Computed values

We ran PBEsol on Rb2KTlI4 [P2/m] and found that its incompressibility is 13 GPa.
We ran AM05 on Li3PO4 (lithium phosphate) [I-42m] and found that its calculated E_gap is 5.93 eV. Measurements on Li3PO4 (Pnma) find an optical gap of 8.37 eV (single crystal, 78 K, optical absorption edge at K = 100 cm-1).
When LaSbO4 (lanthanum orthoantimonate) [Cmmm] is calculated with r2SCAN, the heat of formation is -2.45 eV atom⁻¹.
When HfPdNi2Ge2 [P4mm] (+2% biaxial strain parallel to (001)) is calculated with WC, the electronic density of states near the Fermi level (within about 0.2 eV) is 0.964 states/eV per atom.
We ran r²SCAN+rVV10 on MgRhZn [Amm2] and found that its electronic density of states near the Fermi level (within about 0.2 eV) is 0.245 states/eV per atom.
When CdBe6S7 [R3m] is calculated with PBEsol, the calculated Eg (direct) is 1.786 eV.
We ran EAM (force field) on Cu2Au2Ag [C2/c] and found that its incompressibility is 138 GPa.
When Cd3SSe2 [Cc] is calculated with r2SCAN, the average bond length from Cd to its 4 closest atoms is 2.619 angstrom.
When Ag3Al [P-6m2] is calculated with rSCAN, the average volume per atom is 16.8 Å^3/atom.
We ran GFN1-xTB (tight binding) on GeSi13 [R3m] and found that its CBM effective mass is 0.34 m₀.
When SnAgGe [F-43m] is calculated with r2SCAN (remark: doubtful), the average electron speed at the Fermi level is 9.560 10⁵ m/s.
When CdAl4Sb4S [R3m] is calculated with HSE06 (remark: without LO-TO splitting), the highest-frequency Γ mode without LO–TO splitting is 440 cm^-1.
When Zr4Ta4AgAu3 [I4mm] is calculated with MACE-MPA-0 (machine-learned potential), the lowest zone-center optical phonon frequency (negative if imaginary) is 45.59 cm^-1.
We ran LAK on TaTiMo3 [I4mm] and found that its average volume per atom is 16.8 Å^3/atom.
We ran PET-OMat-S (machine-learned potential) on CuHg2InSe4 [I-42m] and found that its elastic constant C44 is 25.48 GPa, its Voigt-Reuss-Hill Poisson ratio ν_VRH is 0.334, its polycrystalline longitudinal sound velocity is 3.238 km s⁻¹, its aggregate shear-wave velocity VS is 1.617 km s⁻¹ and its θD from elastic constants is 178.0 K.
We ran HSE12s on TaPt [P4/nmm] (remark: doubtful: it includes the strain energy of another functional's geometry) and found that its total energy with respect to the P4/mmm structure is -33.21 meV atom⁻¹.
When Ce3CoSn [Pm-3m] is calculated with r2SCAN, the electronic density of states near the Fermi level (within about 0.2 eV) is 2.213 states/eV per atom, the DOS spin polarization near EF is 70.16 % and the largest local spin magnetic moment μ_spin is 0.812 Bohr magnetons.
We ran r2SCAN on MgZnSe2 [Pmc21] and found that its heat of formation is -1.14 eV atom⁻¹.
We ran r2SCAN on Cd3HgSe4 [R3m] and found that its calculated E_gap is 0.42 eV.
When Ga2Al2N3As [Cmm2] (with the lattice vectors of Ga2Al2N3P) is calculated with PBEsol+D3(BJ), the calculated E_gap is 0.00 eV.
When Al3As2Sb [I-4m2] (-3% biaxial strain parallel to (001)) is calculated with PBEsol on HSE06 bands with spin–orbit coupling, the directionally averaged electron mobility at room temperature is 531.0 cm²/(V s), the electron mobility (strain-plane average, 300 K) is 458.4 cm²/(V s), the electron mobility μe normal to the strain plane at room temperature is 676.2 cm²/(V s), the μh (300 K, directional average) is 801.6 cm²/(V s), the μh (strain-plane average, 300 K) is 967.3 cm²/(V s) and the μh,⊥ (⊥ to strained plane, T = 300 K) is 470.2 cm²/(V s).
When MnHgSeTe [P3m1] is calculated with PBEsol (remark: not the ground state), the electronic density of states near the Fermi level (within about 0.2 eV) is 0.182 states/eV per atom, the DOS spin polarization near EF is -52.84 % and the largest local spin magnetic moment μ_spin is 4.320 Bohr magnetons.
When SnPbSeTe [C2] is calculated with SCAN, the average volume per atom is 31.4 Å^3/atom.
We ran r2SCAN on Sr2LaBiO6 [R-3] and found that its calculated Eg (direct) is 3.019 eV.